Crystal	Space group	Case	Functional	Remark	Formation energy [eV/atom]	lab value
V2NbTaSe10	#8	-	DFT (PBE)	doubtful: it includes the strain energy of another functional's geometry	-0.4	-
In4SeS3	#160	-	MACE-MPA-0+D3(BJ) (machine-learned potential)	-	-0.6	-
Pd4Se4Te3S	#1	-	DFT (PBE)	-	-0.2	-
Hf2SiGeO8	Immm	-	DFT (PBEsol)	-	-2.8	-
SnTiS4	#10	2D slab, 1-layer-thick film	PET-OMAD-S (machine-learned potential)	doubtful: it includes the strain energy of another functional's geometry	-0.8	-
WMoSi4	C2/m	-	RPBE	doubtful: it includes the strain energy of another functional's geometry	-0.4	-
MoW2Si6	#12	-	DFT (PBEsol)	-	-0.5	-
Sn2Si3Ge5	#44	-	AM05	-	0.1	-
CrMoSi2	#4	-	SevenNet-0 (machine-learned potential)	-	-0.5	-
Cu2Mg	#227	-	DFT (PBE)	doubtful: it includes the strain energy of another functional's geometry	-0.1	formation enthalpy = -33.55 kJ/mol (calorimetry)
corundum (alumina)	-	-	PBEsol+D3(BJ)	-	-3.3	formation enthalpy = -1675.7 kJ/mol (α)
NaCl-type barium sulfide	-	-	DFT (PBE)	-	-2.1	formation enthalpy = -460 kJ/mol (298 K, tabulated standard enthalpy)
Al4GaSb5	#160	-	DFT (LDA)	doubtful: it includes the strain energy of another functional's geometry	-0.1	-
GeC7	#215	-	PET-OMat-S (machine-learned potential)	-	0.7	-
L12 Pt3Zn	Pm-3m	-	MACE-MPA-0 (machine-learned potential)	-	-0.3	-
pseudobrookite magnesium dititanate	-	-	DFT (PBE)	-	-3.0	formation enthalpy = -2509 kJ/mol (298 K, NIST-JANAF thermochemical tables)
NbTiN2	#141	-	DFT (PBEsol)	-	-1.6	-
PtCoSi2	#31	-	DFT (r2SCAN)	doubtful: it includes the strain energy of another functional's geometry	-0.6	-
CoPtAuCu	Pmm2	-	DFT (PBE)	-	0.0	-
Nb2Si3C5	Imm2	-	DFT (r2SCAN)	-	0.1	-
Cu2LaSi2	#139	-	DFT (PBE)	doubtful: it includes the strain energy of another functional's geometry	-0.6	-
tetragonal SiS2	I-42d	-	PET-OMAD-S (machine-learned potential)	-	-0.7	SiS2 (Ibam): formation enthalpy = -250.6 kJ/mol, or -0.8658 eV/atom (298 K)
anatase-type ZrO2	I41/amd	-	MACE-MPA-0 (machine-learned potential)	-	-3.5	ZrO2 (phase not stated): formation enthalpy = -258.2 kcal/mol (298 K)
antifluorite magnesium germanide	#225	-	LAK	doubtful: it includes the strain energy of another functional's geometry	-0.2	formation enthalpy = -115 kJ/mol